DFT results

Crystal, Space group, Case, experimental value, Theory, Remark, Volume per atom [Å³ per atom]
HgZn4S5, R3m, -1% uniaxial strain along [1-100], -, Stillinger-Weber (force field), -, 21
Cd2Sn2S3Se, Pm, -, -, PBEsol, -, 22
pyrophanite (MnTiO3), R-3, -, volume = 10.89 Å³/atom (diffraction), rigid-ion Morse (force field), -, 11
GeSi₆, "R3m, rhombohedral", +2% biaxial strain parallel to (0001), -, PBEsol, -, 21
Pb₃NiP₄, "I-42m, tetragonal", +1% biaxial strain parallel to (100), -, MACE-MPA-0 (machine-learned potential), -, 26
MnTe (manganese(II) telluride), "R-3m, rhombohedral", -, MnTe (P63/mmc): volume = 25.25 Å³/atom (diffraction), PBE, -, 24
bcc elemental antimony, -, -, "Sb (R-3m): volume = 29.96 Å³/atom (4 K, diffraction)", PBE, -, 27
Al₄PAs₂Sb, "Pmm2, orthorhombic", +3% biaxial strain parallel to (001), -, PET-OMat-S (machine-learned potential), -, 25
GaInCu₂O₄, "P-6m2, hexagonal", +0.75% [0001] uniaxial strain, -, r2SCAN+D4, -, 12
TaMo3S8, Imm2, -1% uniaxial strain along [001], -, vdW-DF, -, 20
wurtzite cadmium(II) telluride, "P6₃mc, hexagonal", -, CdTe (F-43m): volume = 34.01 Å³/atom (diffraction), TPSS, -, 36
2H-WSSe, -, -, -, GFN1-xTB (tight binding), -, 18
SiO₂ (silicon dioxide), "P2₁3, cubic", -, volume = 15.29 Å³/atom (diffraction), PBE, -, 16
TiCrSr₂O₆, "Fm-3m, cubic", -, -, SevenNet-0 (machine-learned potential), -, 12
ZnCdGe, "P-6m2, hexagonal", pressure: 8 GPa, -, LDA, -, 17
InGa₂SbAs₂, "P3m1, trigonal", -, -, PET-OMAD-S (machine-learned potential), -, 26
SnIn₂CoAu₄, "Pmm2, orthorhombic", -, -, PBEsol, -, 19
HfSi₃O₈, "C2/m, monoclinic", -, -, PBEsol, -, 9
MgCd3Cu2O6, P3m1, -0.8% biaxial strain in the (0001) plane, -, r2SCAN, -, 13
Zn₂SSe, "P-4m2, tetragonal", +1% biaxial strain parallel to (001), -, Stillinger-Weber (force field), -, 22
Pb₉Si₇, "Cm, monoclinic", -, -, PBEsol, -, 31
RuVO4, Cmmm, -, -, PBEsol, -, 10
Ti₂YKO₆, "I-42m, tetragonal", -, -, MACE-MPA-0+D3(BJ) (machine-learned potential), -, 11
ScNbGe2, Amm2, -, -, PBE, -, 18
Pb₂SSe, "P4/mmm, tetragonal", pressure: 4 GPa, -, PBEsol, -, 25
Ti₄ZrN₅, "I4/m, tetragonal", -1.2% [100] uniaxial strain, -, PET-MAD-S 1.6 (machine-learned potential), -, 10
SnHfCd₂O₆, "C2/m, monoclinic", -, -, vdW-DF-cx, -, 13
La3ReO8, Cmcm, -, La3ReO8 (P21/m): volume = 13.90 Å³/atom (diffraction), PBE, -, 14
A15 GaNb₃, -, -, volume = 17.21 Å³/atom (diffraction), PBE, -, 17
In₆HgAg, "P-6m2, hexagonal", -, -, PET-MAD-S 1.6 (machine-learned potential), doubtful: it relaxed to a cell whose proportions differ from the given one's by over 8%, 24
Sr3Ir2O7, Ccce, -2% uniaxial strain along [100], -, SevenNet-l3i5 (machine-learned potential), -, 14
Zr₂CaSrO₆, "P4/mmm, tetragonal", -, -, MACE-MPA-0 (machine-learned potential), -, 15